| formula | space group | system | experimental value | method | remark | result |
|---|---|---|---|---|---|---|
| Br | Cmce | - | - | PBEsol+D3 | - | calculated Eg 1.22 eV |
| PdCd | No. 221 | - | - | r2SCAN | - | calculated Eg 0.00 eV |
| FeMnNi3 | No. 63 | P = 10 GPa | - | r2SCAN | - | DOS within ~0.2 eV of EF 0.498 states/eV per atom; electron spin polarization in an energy window around EF -43.17 %; highest spin magnetic moment among all atomic sites 3.640 Bohr magnetons |
| BaPt2Si | No. 194 | - | - | PBEsol | - | theoretical density 10.41 g/cc; avg. NN distance rNN 2.720 Å; a-axis lattice constant 4.238 Å; length of lattice vector c 11.39 Å; mean bond length between the Pt site and its 6 nearest neighbours 2.599 Å |
| CdBH5 | No. 15 | biaxially strained by -1.5% in the (001) plane, cell otherwise fixed | - | PBEsol | - | electron effective mass m* 0.54 m_e |
| TaWCSi | No. 160 | - | - | RPA@r2SCAN | - | formation energy from the elements -0.12 eV per atom |
| Ni5PtSi3 | No. 38 | - | - | BLYP | - | calculated Eg 0.00 eV |
| Cd2TaN3 | No. 12 | - | - | PBEsol | without LO-TO splitting | maximum zone-center phonon frequency (no LO-TO splitting) 663 cm⁻¹ |
| MgGaSiN3 | Cc | +1% biaxial strain in the (001) plane | - | PBE0 | - | calculated lowest direct band-gap energy E_dir 5.649 eV |
| Sn4Pb2STe5 | No. 156 | uniaxially strained by +3% along [11-20] | - | PBEsol | doubtful: the gap is so narrow that the bands may be crossed or inverted | calculated Eg 0.03 eV |
| FeGe2 (iron digermanide) | No. 123 | collinear AFM, moments changing sign from one (001) plane to the next | FeGe2 (tetragonal Al2Cu type, I4/mcm): ordered moment = 1.2 μB (for Fe) | r2SCAN | - | highest spin magnetic moment among all atomic sites 1.687 Bohr magnetons; E − EFM (reference started ferromagnetic) 11.24 meV per Fe atom |
| C19Cr2Fe3O19Sb2 | P-1 | - | volume = 16.67 Å³/atom (293 K, diffraction) | rVV10 | doubtful: the cell isn't fully relaxed | cell volume per atom 15.7 Å³/atom |
| Cr3Fe | No. 63 | - | - | PET-OMat-S (machine-learned potential) | - | K0 182 GPa |
| Mg2CdSe3 | C2/m | - | - | PET-MAD-S 1.6 (machine-learned potential) | - | formation energy from the elements -1.19 eV per atom |
| BaRhIrSi2 | No. 119 | - | - | r2SCAN | - | cell volume per atom 20.6 Å³/atom |
| La2YScO6 | No. 187 | uniaxially strained by -1% along [0001] | - | mTASK | - | calculated Eg 3.43 eV |
| RhAu | No. 141 | - | - | MACE-MPA-0 (machine-learned potential) | - | cell volume per atom 16.0 Å³/atom |
| AgAlO2 (silver aluminum oxide) | No. 33 | uniaxially strained by +1% along [010] | - | HSE06 | - | calculated lowest direct band-gap energy E_dir 2.667 eV; median photon energy hν for optical transitions 10.02 eV |
| Sr4Pd8Bi3Sb | No. 42 | biaxially strained by -1.5% in the (010) plane | - | HSE06 | - | cell volume per atom 24.2 Å³/atom |
| lithium niobite (LiNbO2) | - | uniaxially strained by +3% along [1-100] | - | PBEsol | - | electron effective mass m* 1.12 m_e |
| TaSn2SSe5 | No. 156 | biaxially strained by -2.25% in the (0001) plane, cell otherwise fixed | - | HSE06+D3(BJ) | - | calculated Eg 0.00 eV |
| Hf3ZrC2Te2 | No. 156 | - | - | r2SCAN | - | elastic stiffness coefficient c33 288.4 GPa; elastic stiffness coefficient c44 113.1 GPa; VRH Poisson's ratio 0.220; longitudinal wave speed cL in a polycrystal 5.172 km s⁻¹; speed of sound (shear waves, polycrystal) 3.099 km s⁻¹; Debye temperature ΘD from the average sound velocity 391.5 K |
| InAlB2P4 | No. 156 | biaxially strained by -1.5% in the (0001) plane | - | r2SCAN | - | ε⊥ (normal to the (0001) plane) 0.454 % |
| TiIrSi | No. 62 | - | - | r2SCAN | - | reflectance at 589 nm 51.01 %; index of refraction at 589 nm 3.651; k at 589 nm 2.860; index of refraction at 193 nm 1.899; k at 193 nm 2.188 |
| PbGe3Te4 | No. 160 | P = 1 GPa | - | BEEF-vdW | - | strong-absorption onset (α = 10 μm⁻¹) 1.121 eV; reflectance at 589 nm 59.17 %; index of refraction at 589 nm 5.340; k at 589 nm 3.482; index of refraction at 193 nm 0.790; k at 193 nm 1.467 |
| Sr2OPo | No. 129 | - | - | HSE06 | - | calculated Eg 2.64 eV |
| BaFeRhO6 | No. 149 | P = 1.5 GPa | - | PBEsol | doubtful | K0 106 GPa |
| PtAg3 | No. 139 | - | - | r2SCAN+SOC | - | DOS within ~0.2 eV of EF 0.286 states/eV per atom; Fermi-surface average of vF 9.108 10⁵ m/s |
| BaSrPb | P4/nmm | - | - | PBEsol | - | VRH shear modulus G 12.31 GPa; Hill Young's modulus EH 31.22 GPa; elastic stiffness coefficient c11 39.51 GPa; elastic stiffness coefficient c12 7.37 GPa; elastic stiffness coefficient c13 16.77 GPa; elastic stiffness coefficient c33 44.00 GPa |
| RaNi2Bi2 | No. 139 | - | - | PBEsol | - | formation energy from the elements -0.26 eV per atom |
| K2SrTa2O7 | I4/mmm | -2% uniaxial strain along [110] | - | HSE06 | - | electron effective mass m* 0.44 m_e |
| Ta8Ni3Pt | No. 89 | - | - | HSE06 | - | DOS within ~0.4 eV of EF 0.640 states/eV per atom |